We ran HSE06@PBE on a (0 1 0) slab of Si2GeN4 (space group P21/m) (5.9 Å film) and found that its theoretical band gap is 2.98 eV.

When In3AlGa2N6 (space group P31m) is calculated with HSEsol, the theoretical band gap is 1.64 eV.

When a 2D form of ordered InSe0.5S0.5 (space group P-3m1) (1 layer) is calculated with PBE+D3(BJ), the theoretical band gap is 1.72 eV.

We ran DFT (LDA) on a 2D form of GeP (space group C2/m) (2 layers) and found that its theoretical band gap is 0.69 eV. Experimentally, bulk GeP (C2/m) has a band gap of 0.9 eV.